Simulation summary

* NbVMn2 in Fm-3m: DFT (PBEsol) volume 12.7 Å³/atom
* tetragonal Al4PN2Sb in P-4m2: HSE06 hybrid DFT volume 16.0 Å³/atom
* NiAlSb in F-43m: HSE06 hybrid DFT volume 17.1 Å³/atom
* ScPdGa in P-6m2: r2SCAN meta-GGA volume 17.4 Å³/atom
* LiMn2GaO4 in I-42m: DFT (PBEsol) (remark: not the ground state) volume 12.0 Å³/atom
* tetragonal LuScCu2O2S2 in P4mm: PBEsol+U+D3(BJ)-ATM volume 13.4 Å³/atom
* tetragonal Sc3RuAg2 in P4/mmm, -1% [001] uniaxial strain: DFT (PBEsol) volume 18.1 Å³/atom
* hexagonal Sb2Te in P-3m1: BEEF-vdW volume 34.2 Å³/atom
* V2NiPt2Pd in Pmm2: DFT (PBEsol) volume 13.4 Å³/atom
* monoclinic Cs5H4F in C2/m: HSE06 hybrid DFT volume 31.6 Å³/atom
* TaSi4C4Sn in P3m1: DFT (PBEsol) volume 12.8 Å³/atom
* delafossite ScCuO2 in R-3m, -1.6% uniaxial strain along [1-100]: rVV10 volume 13.0 Å³/atom [experiment: unstrained ScCuO2 (R-3m): volume 12.75 Å³/atom (diffraction)]